DFT results

Crystal	Symmetry	System	Functional	Result	experimental value
GaSb	-	-	PBE	G (polycrystalline average) 29.3 GPa; E_iso 72.1 GPa; polycrystalline Poisson's ratio ν 0.231; C11 72.4 GPa; C12 30.9 GPa; C13 30.9 GPa	shear modulus = 34.2 GPa (isotropic average of measured elastic constants), Young's modulus = 85 GPa (polycrystal, 298 K), Poisson's ratio = 0.248 (isotropic average of measured elastic constants), C11 = 88.3 GPa (zincblende, 300 K), C12 = 40.4 GPa (cubic, 298 K)
wolframite-type MgWO4	P2/c	-	vdW-DF-cx, under hydrostatic pressure	incompressibility 140 GPa	bulk modulus = 160 GPa (wolframite, powder, high-pressure x-ray diffraction)
OsAl2	I4/mmm	on the r2SCAN structure	RPA	formation energy -0.6 eV per atom	-
MgBr2	P-3m1	-	r²SCAN0	calculated lowest direct bandgap 6.90 eV	band gap = 8.2 eV
scheelite-type SrWO4	-	-	HSE06, corrected for spin-orbit coupling	formation energy -2.7 eV per atom	formation enthalpy = -1621.3 kJ/mol (298 K)
δ3-MoN	-	-	PBE0	cell volume per atom 10 Å^3/atom	volume = 10.01 Å³/atom (diffraction)
C15 ZrV2	Fd-3m	-	PBE	spin magnetic moment of V 0.00 Bohr magnetons	-
AsSeI	P21/c	-	PBEsol	formation energy -0.2 eV per atom	-
wurtzite BeO	P63mc	-	SCAN	G (polycrystalline average) 167 GPa; E_iso 404 GPa; polycrystalline Poisson's ratio ν 0.205; C11 466 GPa; C12 128 GPa; C13 90.4 GPa	shear modulus = 165.33 GPa (wurtzite, 298 K, Hill average from single-crystal constants, ultrasonic pulse), Young's modulus = 380 GPa (reference value at or below room temperature), Poisson's ratio = 0.26 (ceramic), C11 = 460.6 GPa (single crystal, 300 K), C12 = 127 GPa (bromellite), C13 = 88.48 GPa (single crystal, 300 K)
RuO2	Pa-3	-	optB86b-vdW	G (polycrystalline average) 154 GPa; E_iso 394 GPa; polycrystalline Poisson's ratio ν 0.279; C11 481 GPa; C12 205 GPa; C13 205 GPa	-
scheelite-type BaWO4	I41/a	-	AM05	C33 78.2 GPa; C44 25.5 GPa; C66 31.5 GPa	-
cubic BaSnO3	-	-	r²SCAN	θ_D 518 K	Debye temperature = 522 K (cubic, ceramic, from elastic constants, about 95% dense, ultrasonic pulse-echo)